| formula | symmetry | system | method | remark | result | lab value |
|---|---|---|---|---|---|---|
| Zr3Si3N8 | R3 | - | TPSS | - | electron effective mass 1.04 electron masses | - |
| Ti3C2 MXene | P63/mmc | - | DFT-PBE | - | volume 12.4 Å³ per atom | - |
| AlVO2Se2 | P-6m2 | at a pressure of 4 GPa | PBE+D3(BJ) | - | change in volume -5.484 % | - |
| PbGe | F-43m | - | optB86b-vdW | - | volume 33.0 Å³ per atom | - |
| PdPtS2 | R3m | - | optB88-vdW | - | bulk modulus 65 GPa | - |
| rock-salt TiC | Fm-3m | - | DFT-PBEsol | - | density of states within about 0.4 eV of the Fermi level 0.161 states/eV per atom | - |
| Fe5Co2MnNi2 | P4/mmm | - | DFT-PBEsol | - | formation energy 0.07 eV per atom | - |
| InAlNSb | P3m1 | - | PBE+D4 | doubtful | mean Fermi velocity 4.415 10⁵ m/s | - |
| B1 indium monophosphide | - | - | PET-MAD-S 1.6 (machine-learned potential) | - | formation energy -0.10 eV per atom | InP (F-43m): formation enthalpy -88.7 kJ/mol (298 K) |
| CuPt-ordered InGaSb2 | R3m | -2.25% biaxial strain in the (0001) plane | DFT-PBE | - | lowest optical phonon at the zone centre (negative if imaginary) 33.70 cm⁻¹ | - |
| anti-CdI2-type CTa2 | - | - | PET-MAD-S 1.6 (machine-learned potential) | - | volume 13.8 Å³ per atom | volume 13.77 Å³/atom (293 K, diffraction) |
| ordered ZrS1.5Se0.5 | P3m1 | - | DFT-r2SCAN | - | calculated band gap 0.77 eV | - |
| O1-NiO2 | P-3m1 | - | PBE+D3(BJ) | without LO-TO splitting | highest zone-center phonon 631 cm⁻¹ | - |
| Ta3Nb2C5 | C2/m | +1% uniaxial strain along [010] | PET-OMAD-S (machine-learned potential) | - | volume 11.0 Å³ per atom | - |
| NaLiTa2O4 | P-3m1 | +1.6% biaxial strain in the (0001) plane | DFT-PBEsol | - | energy relative to the unstrained cell 8.486 meV/atom; mean in-plane stress, positive in tension 8.129 GPa | - |
| Ga4P3As | R3m | - | RPBE | - | calculated band gap 1.40 eV | GaP0.75As0.25 (alloy, F-43m): band gap 2.12 eV (300 K, indirect, single-crystal epitaxial film, optical measurement) |
| SnVS2Se2 | - | 2D form, in the unit cell of SnHfS2Se2 | WC | - | magnetic moment 0.10 μB per atom | - |
| Pt3Pd3GeSi2 | P-62m | (0001)-plane biaxial strain: +3.6% | LAK | - | density of states within about 0.2 eV of the Fermi level 0.174 states/eV per atom | - |
| InBPAs | Pmm2 | - | PBEsol+D3(BJ) | - | density of states within about 0.2 eV of the Fermi level 0.100 states/eV per atom | - |
| copper monoxide | P42/mmc | - | DFT-PBE | - | formation energy -0.57 eV per atom | CuO (C2/c): formation enthalpy -157 kJ/mol (298 K) |
| ordered In0.5Ga0.5P0.5As0.5 | R3m | in the unit cell of InGaPSb | DFT-PBE | - | elastic constant C44 27.42 GPa | - |
| Zn6S3SeTe2 | P3m1 | under biaxial strain of +1.6% in the (0001) plane, other dimensions fixed | DFT-PBE | - | hole mass (harmonic mean over directions) 0.318 m_e | - |
| Ba4PbSn5O15 | P4/mmm | +1% biaxial strain in the (001) plane | DFT-PBE | - | lattice constant a 4.219 Å; lattice constant c 20.75 Å; density 7.151 g/cm³; mean distance to the nearest neighbour 2.263 Å; shortest distance from Sn to its first shell of neighbours 2.037 Å; longest distance from Sn to its first shell of neighbours 2.109 Å | - |
| Ru2AsSi | Fm-3m | - | DFT-r2SCAN | - | lowest optical phonon at the zone centre (negative if imaginary) 155.2 cm⁻¹ | - |